Computed values

We ran r²SCAN on KTlI2 in R3m (+3% uniaxial strain along [11-20]) and found that its lattice constant c is 25.88 Å, its density is 4.585 g/cm³, its mean distance to the nearest neighbour is 3.539 Å, its shortest distance from Tl to its first shell of neighbours is 3.526 Å, its longest distance from Tl to its first shell of neighbours is 3.554 Å and its mean transverse strain is -1.060 %.

When δ-tungsten mononitride is calculated with HISS, the density of states within about 0.2 eV of the Fermi level is 0.419 states/eV per atom and the mean Fermi velocity is 8.606 10⁵ m/s.

We ran HSE on GaBi$_3$O in No. 221 and found that its formation energy is 0.08 eV per atom.

When Cd$_5$S$_3$Te$_2$ in No. 119 is calculated with GGA-PBEsol, the lowest optical phonon at the zone centre (negative if imaginary) is 26.95 cm⁻¹, the mean lattice thermal conductivity at 300 K is 3.296 W/(m K), the lattice thermal conductivity across the c axis at 300 K is 3.744 W/(m K) and the mean lattice thermal conductivity at 300 K with a single isotope of each element is 3.349 W/(m K).

We ran SCAN on AgLuOSe in No. 129 and found that its calculated band gap is 1.24 eV.

We ran r²SCAN on Ga$_2$Li$_2$S$_3$Se in No. 5 and found that its lattice constant a is 11.80 Å, its lattice constant b is 5.617 Å, its lattice constant c is 5.685 Å, its density is 3.283 g/cm³, its mean distance to the nearest neighbour is 2.335 Å and its β of the conventional cell is 118.1 °.

When Pb2GeSSe2 in I4mm (on the lattice of Pb2SnSSe2) is calculated with LAK, the calculated band gap is 1.22 eV.

When Mn2CoSn in F-43m (+2.4% uniaxial strain along [111], other dimensions held) is calculated with GGA-PBEsol (remark: doubtful; without LO-TO splitting), the highest zone-center phonon is 239 cm⁻¹.

Measurements on FeO (R-3m) find a volume of 10.05 Å³/atom (10 K, diffraction). We ran CHGNet 0.3.0 (machine-learned potential) on iron(II) oxide (FeO) in No. 131 (remark: not the ground state) and found that its volume is 12.7 Å³ per atom.

When Zr2PtPd in Cmmm is calculated with DFT-LDA, the calculated band gap is 0.00 eV.

When SnFe$_6$Ge in No. 123 is calculated with MACE-MPA-0 (machine-learned potential), the bulk modulus is 152 GPa.

In experiments on unstrained Ga2O3 (C2/m), the volume is 10.44 Å³/atom (273 K, diffraction). We ran r²SCAN on beta-Ga2O3 in C2/m (-1.6% uniaxial strain along [100]) and found that its volume is 10.5 Å³ per atom.